compound	space group	lab value	functional	bulk modulus [GPa]
cubic KTaO$_{3}$	-	bulk modulus 230 GPa	PBE	188
TiBe12	I4/mmm	bulk modulus 134 GPa (298 K, adiabatic)	vdW-DF2	129
antifluorite Mg$_{2}$Ge	-	bulk modulus 54.6 GPa (Voigt average from measured stiffnesses)	PBE	50
LiN$_{3}$	#12	bulk modulus 19.1 GPa (equation of state)	r²SCAN+D3, Reuss's bound, as under hydrostatic pressure	37